When PbCdS₂ (R3m) is calculated with SCAN, the volume is 29.5 Å³/atom.
We ran BLYP on SrSc₂NbO₆ (R32) (under 6 GPa pressure) and found that its volume is 12.9 Å³/atom.
We ran DFT (PBE) on Bi₂TiAlO₆ (P4/mmm) and found that its volume is 11.8 Å³/atom.
We ran DFT (PBE) on ScSi2NbO8 (I-4m2) (+2.4% biaxial strain in the (001) plane) and found that its volume is 11.0 Å³/atom.
When Sc₂Ge₂Te₅ (P3̄m1) ((0001)-plane biaxial strain: -2.4%) is calculated with rev-vdW-DF2, the volume is 27.6 Å³/atom.
We ran PBEsol+D3 on CdZn₃S₂Se₂ (Cmm2) ((100)-plane biaxial strain: +0.8%) and found that its volume is 22.1 Å³/atom.
We ran DFT (PBE) on ZrHf₂NbN₄ (Cmmm) (ε_[010] = -1.2%, uniaxial) and found that its volume is 11.4 Å³/atom.
When Li2SrTa2Se7 (I4/mmm) is calculated with MACE-MPA-0 (machine-learned potential), the volume is 23.4 Å³/atom.
When Pr₇Ni₅In₆Ge₃ (P6̄) is calculated with DFT (PBE), the volume is 22.8 Å³/atom.
When Sn3In (Pm-3m) is calculated with DFT (PBE), the volume is 27.9 Å³/atom.
When K₅AgSe₃ (P6̄2m) is calculated with DFT (PBE), the volume is 37.8 Å³/atom.
We ran DFT (PBE) on In5P2As2Sb (Imm2) (-1.5% biaxial strain in the (001) plane) and found that its volume is 29.1 Å³/atom.
When SnGe₅Si₂ (P3m1) (ordering with P3m1 symmetry, 10% of pairs unlike) is calculated with r2SCAN meta-GGA, the volume is 23.4 Å³/atom.
When Hf₂CN (P4/mmm) ((001)-plane biaxial strain: -0.8%) is calculated with revTPSS, the volume is 11.7 Å³/atom.
In the lab, unstrained NaInBr4 (P212121) shows a volume of 32.80 Å³/atom (diffraction). We ran PBE+D3(BJ) on NaInBr4 (P3m1) (-1.5% uniaxial strain along [11-20]) and found that its volume is 27.5 Å³/atom.
We ran SevenNet-l3i5 (machine-learned potential) on Ti₃V₂CN₄ (R3m) (under 3 GPa pressure) and found that its volume is 9.2 Å³/atom.
Experimentally, GaP (F-43m) has a volume of 20.24 Å³/atom (diffraction). When wurtzite GaP is calculated with PBEsol+D3(BJ), the volume is 20.0 Å³/atom.
When Sr2ZrHfO6 (I4/m) (-1.5% biaxial strain in the (110) plane) is calculated with DFT (PBEsol), the volume is 13.3 Å³/atom.
We ran DFT (PBE) on Hf₂RuNi (P4/mmm) ((001)-plane biaxial strain: -1%) and found that its volume is 16.5 Å³/atom.
We ran DFT (PBE) on TaW₂N₃ (P6̄m2) ((0001)-plane biaxial strain: +2%) and found that its volume is 10.8 Å³/atom.
When TiPtS₄ (P3̄m1) is calculated with optB88-vdW, the volume is 19.5 Å³/atom.
Measurements on ZnS (8-layer polytype, P63mc) find a volume of 19.71 Å³/atom (diffraction). We ran DFT (PBE) on 6H-ZnS and found that its volume is 20.2 Å³/atom.
We ran PBEsol+D3 on GaBP₂ (R3m) and found that its volume is 15.7 Å³/atom.
When Na₂HCl (R3̄m) ((101̄0)-plane biaxial strain: +0.5%) is calculated with PBEsol+D3(BJ), the volume is 17.4 Å³/atom.
In the lab, SiC (6-layer polytype, P63mc) at ambient pressure shows a volume of 10.36 Å³/atom (diffraction). When moissanite-6H (SiC) (under 12 GPa pressure, initially P63mc polymorph no. 2) is calculated with DFT (PBEsol), the volume is 9.8 Å³/atom.
We ran rVV10 on WMoS₂Te₂ (P6̄m2) (ε_[11̄00] = -1.5%, uniaxial) and found that its volume is 22.1 Å³/atom.
We ran DFT (PBE) on EuZnAlP₂ (P2₁/m) and found that its volume is 19.9 Å³/atom.
We ran r2SCAN meta-GGA on Cd₂HgZnS₄ (P3m1) ((0001)-plane biaxial strain: +0.8%) and found that its volume is 24.3 Å³/atom.
Measurements on unstrained NaCuHfSe3 (Pnma) find a volume of 22.00 Å³/atom (diffraction). When NaCuHfSe₃ (Pnma) (ε_[001] = +2.4%, uniaxial) is calculated with DFT (PBEsol), the volume is 21.8 Å³/atom.
When La2PbSnS6 (P21/c) (-3.6% uniaxial strain along [100]) is calculated with PET-OMat-S (machine-learned potential), the volume is 25.5 Å³/atom.
We ran SevenNet-0 (machine-learned potential) on Nb₂Mo₂CN₃ (P2/m) (ε_[010] = +2%, uniaxial) and found that its volume is 10.8 Å³/atom.
Experiment gives ZrRu (Pm-3m) a volume of 17.16 Å³/atom (diffraction). We ran rSCAN on CsCl-type ZrRu and found that its volume is 17.2 Å³/atom.